{"compound": "K3CoF6", "space_group": "P21/c", "method": "r2SCAN", "average volume per atom [Å³ per atom]": 15.5}
{"compound": "NaTiO2", "space_group": "#141", "method": "r2SCAN", "average volume per atom [Å³ per atom]": 10.7}
{"compound": "CuMo3S3", "space_group": "P63/mmc", "method": "r2SCAN", "average volume per atom [Å³ per atom]": 20.9}
{"compound": "LiAuS", "space_group": "#67", "experiment": "LiAuS (Fddd): volume 18.69 Å³/atom (153 K, diffraction)", "method": "r2SCAN+rVV10", "average volume per atom [Å³ per atom]": 18.7}
{"compound": "LaTa4B4", "space_group": "#71", "method": "PBE", "average volume per atom [Å³ per atom]": 13.8}
{"compound": "TlC4N3", "space_group": "R-3c", "method": "r2SCAN+rVV10", "average volume per atom [Å³ per atom]": 15.6}
{"compound": "Ca2LaMn2O7", "space_group": "#107", "method": "r2SCAN+U", "average volume per atom [Å³ per atom]": 11.9}
{"compound": "(P3N3Br2Cl4)(Br2)", "space_group": "#8", "method": "r2SCAN+D4", "average volume per atom [Å³ per atom]": 26.2}